Computed values

Sb₄P₃As in Amm2, No. 38, fixed In₄P₃As cell by GGA-PBEsol => electronic density of states near the Fermi level (within about 0.2 eV) 0.436 states/eV per atom
SnBr₂ (tin dibromide) in Pnma, No. 62 by GLLB-SC (remark: doubtful) => directionally averaged hole effective mass (harmonic mean) 1.843 mₑ
SnSi₁₁ in C222, No. 21, P = 3 GPa by WC => electronic density of states near the Fermi level (within about 0.4 eV) 0.361 states/eV per atom
Cs2Li2SiO4 in P-1, -1.2% biaxial strain in the (100) plane by GGA-PBE => cell parameter a 5.636 Å, lattice parameter b 5.733 Å, cell parameter along the c axis 9.404 Å, calculated density 4.190 g/cc, mean NN distance 2.017 Å, shortest O–X distance (X in the first shell) 1.638 Å; vs observed: Cs2Li2SiO4 (P-1): a = 5.581 Å (powder, Guinier-Simon X-ray diffraction, on the paper's own axes)
Zr₂PbCaO₆ in Pmm2, No. 25 by LDA => ΔHf -3.15 eV atom⁻¹
ordered AlP₀.₅As₀.₅ in R3m, No. 160 by LDA => electron band mass 0.32 mₑ
Ta2O5 in Pbam, +2.4% shear strain between [100] and [010] by GGA-PBE => electron band mass 0.72 mₑ
Li4NH in I41/a, +2% biaxial strain in the (100) plane by GGA-PBEsol (remark: without LO-TO splitting) => highest-frequency Γ mode without LO–TO splitting 902 1/cm; vs observed: unstrained Li4NH (I41/a): highest zone-centre phonon = 775 cm⁻¹ (powder, Raman spectroscopy)
ordered SnZr₀.₅Ti₀.₅O₃ in P4/mmm, No. 123 by GGA-PBEsol => directionally averaged hole effective mass (harmonic mean) 0.339 mₑ
GeSi₂ in Cm, No. 8 by GFN1-xTB (tight binding) => modulus of rigidity (Hill average) 42.02 GPa, E_VRH 107.3 GPa
BiSbO₄ (bismuth antimonate) in Cmmm, No. 65 by TPSS => electron band mass 0.37 mₑ
MoSSe in P-6m2, No. 187, P-6m2 atomic arrangement with 5% mixed pairs by LDA (remark: doubtful: it includes the strain energy of another functional's geometry) => total energy with respect to the P3m1-ordered phase 0.328 meV per atom
PbCdSSe in R3m, No. 160 by GGA-PBEsol => volume per atom 23.7 Å³/atom
B₁₂GeC₂ in Cm, No. 8, uniaxially strained by +2.4% along [001] by GGA-PBEsol => calculated smallest direct gap 1.911 eV
Ga₂CO in P3m1, No. 156 by SevenNet-l3i5 (machine-learned potential) => volume per atom 12.8 Å³/atom
Cd₃S₂Te in P3m1, No. 156 by r²SCAN => volume per atom 28.3 Å³/atom
KMgNiF6 in Imma by r²SCAN => largest on-site spin moment 2.190 μB
FeCo in P-6m2, No. 187, -1% equibiaxial strain in (0001) by GGA-PBE (remark: without LO-TO splitting) => highest-frequency Γ mode without LO–TO splitting 303 1/cm
AlGaInP₃ in P3m1, No. 156, -2% equibiaxial strain in (0001) by GGA-PBE => calculated smallest direct gap 1.383 eV
GaAlAs2 in P3m1 by GGA-PBE => volume per atom 23.7 Å³/atom
ordered Ba₀.₅Sr₀.₅TiO₃ in I4mm, No. 107, +1.2% equibiaxial strain in (001) by GGA-PBE => ΔE vs. the undeformed cell 3.195 meV per atom, avg. in-plane stress (+ = tension) 3.277 GPa
Na₃YBr₆ (sodium yttrium bromide) in Fm-3m, No. 225 by GGA-PBEsol => volume per atom 33.7 Å³/atom
InZnScO₄ in R3m, No. 160 by MACE-MPA-0 (machine-learned potential) => ΔHf -2.26 eV atom⁻¹
Zn2SSe in P3m1, -1.6% biaxial strain in the (0001) plane by LAK => directionally averaged hole effective mass (harmonic mean) 0.448 mₑ
NiRuSi₂ in P4/mmm, No. 123, P = 3 GPa by r²SCAN (remark: without LO-TO splitting) => highest-frequency Γ mode without LO–TO splitting 464 1/cm
RuO₄ (ruthenium tetraoxide) in C2/c, No. 15 by rev-vdW-DF2 (remark: doubtful) => directionally averaged hole effective mass (harmonic mean) 4.448 mₑ
HfO2 in Pca21 by r2SCAN+D3(BJ) => calculated band gap Eg 4.96 eV; vs observed: HfO2 (amorphous): band gap = 5.7 eV (electron energy loss spectroscopy)
Pt₅Ba in P6/mmm, No. 191, +0.75% equibiaxial strain in (0001) by GGA-PBE => volume per atom 19.9 Å³/atom
AgSbSeTe in P3m1, No. 156 by GGA-PBE => cell parameter a 4.237 Å, cell parameter along the c axis 6.927 Å, calculated density 6.725 g/cc, mean NN distance 2.953 Å
MnCoPtNi in Pmmm, -1.5% biaxial strain in the (001) plane by LDA => net magnetization 0.99 μ_B/atom
Al₂CuNi in P4/mmm, No. 123, -1% equibiaxial strain in (001) by GGA-PBE (remark: without LO-TO splitting) => highest-frequency Γ mode without LO–TO splitting 336 1/cm
ZrSi₄C₅ in P3m1, No. 156 by GGA-PBEsol => directionally averaged hole effective mass (harmonic mean) 0.433 mₑ